## chalcopyrite CuInTe2, after r2SCAN+rVV10 structural relaxation
LC-ωPBE results
calculated direct gap Eg^dir: 5.23 eV
expt.: band gap = 0.95 eV (chalcopyrite, 298 K)

## B1 LaP
DFT-HSE06 results
a-axis length: 6.054 Å
expt.: a = 6.025 Å (X-ray diffraction)

## In2Te3 [Imm2]
DFT-HSE06 results
a-axis length: 4.418 Å
unit-cell parameter b: 13.334 Å
unit-cell parameter c: 6.343 Å

## 3R-CuCrO2
DFT-HSE06 results
shear modulus of a randomly oriented polycrystal: 61.1 GPa
isotropic Young's modulus: 164 GPa
effective isotropic Poisson ratio: 0.341
elastic stiffness coefficient c11: 252 GPa
elastic stiffness coefficient c12: 79.0 GPa
elastic stiffness coefficient c13: 125 GPa
expt.: C11 = 242 GPa (experimental value quoted from Aktas et al.)

## rock-salt BaSe [Fm-3m]
AM05 results
remark: without LO-TO splitting
maximum zone-center phonon frequency (no LO-TO splitting): 101 cm⁻¹
expt.: highest zone-centre phonon = 100 cm⁻¹ (infrared reflection TO mode)

## Dy2S3 [Pnma]
MS2 results
remark: 4f levels left out
calculated direct gap Eg^dir: 0.93 eV
expt.: band gap = 1.77 eV (orthorhombic)

## PbVO2(SeO3)F [Pbca]
revPBE+D3 results
a-axis length: 8.175 Å
unit-cell parameter b: 13.107 Å
unit-cell parameter c: 9.914 Å
expt.: a = 8.147, b = 13.026, c = 9.812 Å (293 K, diffraction, on the paper's own axes)

## CeTe3 [Cmcm]
revPBE+D3 results
speed of sound for longitudinal waves: 3.48 km/s
shear sound velocity: 1.97 km/s
θ_Debye: 209 K

## sulvanite Cu3NbS4 [P-43m]
PBE0 results
calculated bandgap energy: 3.4 eV

## FeAl2O4 spinel
DFT-PBEsol results
shear modulus of a randomly oriented polycrystal: 76.4 GPa
isotropic Young's modulus: 203 GPa
effective isotropic Poisson ratio: 0.329
elastic stiffness coefficient c11: 262 GPa
elastic stiffness coefficient c12: 166 GPa
elastic stiffness coefficient c13: 166 GPa
expt.: shear modulus = 83.95 GPa (spinel, 298 K, Hill average from single-crystal constants, ultrasonic pulse), Poisson's ratio = 0.324 (spinel, 298 K, Hill average from single-crystal constants, ultrasonic pulse), C11 = 266 GPa (single crystal, MHz ultrasonics), C12 = 182.5 GPa (single crystal, MHz ultrasonics)

## ferroelectric LiNbO3
RPBE results
elastic stiffness coefficient c33: 190 GPa
elastic stiffness coefficient c44: 31.1 GPa
elastic stiffness coefficient c66: 54.7 GPa
expt.: C33 = 251.7 GPa (trigonal, single crystal, 293 K, ultrasonic), C44 = 59.5 GPa (single crystal), C66 = 75 GPa (single crystal, from (c11-c12)/2)

## ε-Cu3Sn [Cmcm]
r2SCAN+rVV10 results
a-axis length: 5.455 Å
unit-cell parameter b: 47.595 Å
unit-cell parameter c: 4.261 Å
expt.: a = 5.52, b = 47.79, c = 4.333 Å (293 K, diffraction, on the paper's own axes)

## LaFeO3 perovskite [Pnma]
BEEF-vdW results
Fe spin magnetic moment ms: 3.64 Bohr magnetons
expt.: ordered moment = 4.6 μB (orthorhombic perovskite, for Fe)

## Ba4Ru3O10 [Cmce]
r2SCAN+rVV10 results
elastic stiffness coefficient c33: 173 GPa
elastic stiffness coefficient c44: 52.8 GPa
elastic stiffness coefficient c66: 46.7 GPa

## TaCl5 [C2/m]
vdW-DF3-opt2 results
E_f: -1.5 eV atom⁻¹
expt.: formation enthalpy = -859 kJ/mol (monoclinic, 298 K)

## Ba2InSbSe5 [Cmc21]
r2SCANh results
calculated direct gap Eg^dir: 2.15 eV

## orthorhombic SiP [Cmc21]
DFT-HSE06 results
E_f: -0.2 eV atom⁻¹
expt.: formation enthalpy = -62 kJ/mol (298 K, relative to white phosphorus)

## CuH [P63mc]
DFT (LDA) results
a-axis length: 2.785 Å
unit-cell parameter c: 4.431 Å
expt.: a = 2.893, c = 4.614 Å (wurtzite)

## orthorhombic perovskite NaMnF3
revPBE+D3 results
E_f: -2.5 eV atom⁻¹

## MnPS3 [C2/m]
OFR2 results
volume per atom: 21 A^3/atom

## Bi2Fe4O9 [Pbam]
optB86b-vdW results
volume per atom: 13 A^3/atom
expt.: volume = 13.34 Å³/atom (diffraction)

## CsCl-type CsAu
r2SCANh results
calculated direct gap Eg^dir: 2.22 eV

## CeB6 [Pm-3m]
r2SCAN+rVV10 results
remark: in its own antiferromagnetic order
magnetization M: 0.0 μB per atom

## half-Heusler HfCoSb [F-43m]
BLYP results
shear modulus of a randomly oriented polycrystal: 70.3 GPa
isotropic Young's modulus: 177 GPa
effective isotropic Poisson ratio: 0.261
elastic stiffness coefficient c11: 234 GPa
elastic stiffness coefficient c12: 68.3 GPa
elastic stiffness coefficient c13: 68.3 GPa
expt.: Young's modulus = 192 GPa (half-Heusler, polycrystal, spark plasma sintered, PEM)

## ReCl3 [R-3m]
HSEsol results
remark: it relaxed far from the starting structure
calculated bandgap energy: 1.7 eV

## B1 BaO, based on the r2SCAN crystal structure
G0W0@r2SCAN, plus r2SCAN's shift by spin-orbit coupling results
calculated direct gap Eg^dir: 3.81 eV
expt.: smallest direct gap = 3.98 eV (NaCl type, single crystal, 2 K, direct gap at X point)

## wolframite NiWO4
DFT-HSE06 results
volume per atom: 11 A^3/atom
expt.: volume = 10.65 Å³/atom (diffraction)

## CdO [Fm-3m]
SCAN results
remark: without LO-TO splitting
maximum zone-center phonon frequency (no LO-TO splitting): 268 cm⁻¹
expt.: highest zone-centre phonon = 262 cm⁻¹ (rocksalt, infrared measurements)

## pseudo-hollandite TlCr5Se8
DFT-PBE results
volume per atom: 21 A^3/atom
expt.: volume = 20.76 Å³/atom (diffraction)

## V [Im-3m]
BLYP results
K0: 170 GPa
expt.: bulk modulus = 162 GPa

## alpha-SbO2
LAK results
E_f: -1.5 eV atom⁻¹
expt.: formation enthalpy = -907.5 kJ/mol for Sb2O4 (cervantite, 298.15 K)

## zinc-blende HgSe [F-43m]
PET-OMat, harmonic, on a structure that the potential relaxed and DFT didn't results
remark: without LO-TO splitting
maximum zone-center phonon frequency (no LO-TO splitting): 115 cm⁻¹
expt.: highest zone-centre phonon = 133 cm⁻¹ (90 K, Raman scattering)